First-principles data

r²SCAN gives NbMoN2 (P-3m1) (-1% biaxial strain in the (0001) plane) a volume of 10.2 A^3/atom.
GGA-PBE gives O3SnZn (R32, no. 155) a calculated bandgap of 1.20 eV. Measurements on O3SnZn (R-3) find a band gap of 3.7 eV (powder, optical absorption).
GGA-PBE predicts that hcp Mn has a DOS within ~0.2 eV of E_F of 1.374 states/eV per atom.
r²SCAN gives AlNi (C2/m, no. 12) (+2% equibiaxial strain in (010)) a distance from Ni to its farthest first-shell neighbor of 2.784 angstrom and a strain along the (010) plane normal of -1.567 %.
r²SCAN gives AgLi2Pb (F-43m, no. 216) a volume of 18.7 A^3/atom. In the lab, it shows a volume of 18.61 Å³/atom (diffraction).
PBE+D3(BJ) gives MgAl2S2Se2 (R-3m) (-0.8% biaxial strain in the (0001) plane) (remark: without LO-TO splitting) a highest-frequency Γ mode without LO–TO splitting of 579 cm^-1.
PET-OMat-S (machine-learned potential) gives CN2Ti3 (Immm, no. 71) a bulk modulus B_0 of 255 GPa.
PW91 predicts that tr3-CaSi2 (-1.2% equibiaxial strain in (0001)) has a DOS within ~0.2 eV of E_F of 0.222 states/eV per atom and a mean Fermi velocity ⟨v_F⟩ of 4.047 10⁵ m/s.
GGA-PBE gives Sn2GeSi3N8 (Pm) (-2.4% uniaxial strain along [001]) an energy difference ΔE with respect to the unstrained lattice of 3.268 meV atom⁻¹ and a σ_uniaxial (tensile > 0) of -3.256 GPa.
r²SCAN predicts that AlBi2Ga (P3m1, no. 156) has an a of 4.484 angstrom, a c of 7.392 angstrom, a mass per unit volume of 6.641 g/cm3 and an average distance from each atom to its closest neighbor of 2.751 angstrom.
HSE06 predicts that S2W (P6_3/mmc, no. 194) has a calculated minimum direct energy gap of 2.396 eV. In the lab, it shows a smallest direct gap of 1.97 eV (roughly, as the A exciton's energy, at an unstated temperature, by spectroscopic ellipsometry, on exfoliated multilayer flakes).
PET-MAD-S 1.6 (machine-learned potential) predicts that HfZrTiN3 (P3m1) (+2.4% biaxial strain in the (0001) plane) has a volume of 11.5 A^3/atom.
MACE-MPA-0 (machine-learned potential) predicts that GeIrNiSi (Pmc2_1, no. 26) (remark: without LO-TO splitting) has a highest-frequency Γ mode without LO–TO splitting of 373 cm^-1.
GGA-PBEsol gives hcp Sc (P63/mmc) an a of 3.277 angstrom, a c of 5.082 angstrom, a mass per unit volume of 3.159 g/cm3, an average distance from each atom to its closest neighbor of 3.168 angstrom and a minimum distance from Sc to any other atom of 3.168 angstrom. When Sc (P63/mmc) is measured, a = 3.309, c = 5.256 Å (hcp) and the density is 2.992 g/cm³ (hcp, 293 K, X-ray).
PBE+D3(BJ) predicts that NbReS4 (P-6m2, no. 187) has a DOS within ~0.2 eV of E_F of 0.711 states/eV per atom, a spin polarisation near the Fermi level of 10.20 % and a largest local spin magnetic moment μ_spin of 0.199 μB.
WC predicts that WMoN (R3m) (at 3 GPa) has a calculated bandgap of 0.00 eV.
TPSS predicts that BiMoP3W (Cm, no. 8) (remark: doubtful: it includes the strain energy of another functional's geometry) has a ΔE_f of -0.09 eV atom⁻¹.
RPBE predicts that O2Zr (Pca2_1, no. 29) (remark: without LO-TO splitting) has a highest-frequency Γ mode without LO–TO splitting of 689 cm^-1. In experiments on O2Zr (monoclinic, P21/c), the highest zone-centre phonon is 757 cm⁻¹ (highest Raman-active mode, Raman spectroscopy).
GGA-PBEsol predicts that Cu3Pd3Sn2 (R-3m, no. 166) (remark: doubtful: it includes the strain energy of another functional's geometry) has a ΔE_f of -0.20 eV atom⁻¹.
HSE06@PBE predicts that LuO4Ta (P-4m2, no. 115) has a calculated bandgap of 4.60 eV.
GGA-PBEsol predicts that N4Nb3Ta (R-3m, no. 166) has an a of 3.090 angstrom, a c of 30.48 angstrom, a mass per unit volume of 10.19 g/cm3, an average distance from each atom to its closest neighbor of 2.182 angstrom, a minimum distance from Ta to its nearest neighbors of 2.168 angstrom and a distance from Ta to its farthest first-shell neighbor of 2.168 angstrom.
GGA-PBE gives Sc2Sn2O7 (Fd-3m) (at 6 GPa) a volume of 11.7 A^3/atom.
LDA gives N8SiZr5 (I-4, no. 82) an average electron effective mass of 2.68 m0.
GGA-PBE gives VNbO4 (P21) (spins ferromagnetic) an a of 5.591 angstrom, a b-axis length of 4.743 angstrom, a c of 5.603 angstrom, a mass per unit volume of 5.149 g/cm3, an average distance from each atom to its closest neighbor of 1.979 angstrom and a conventional unit-cell parameter β of 115.6 deg.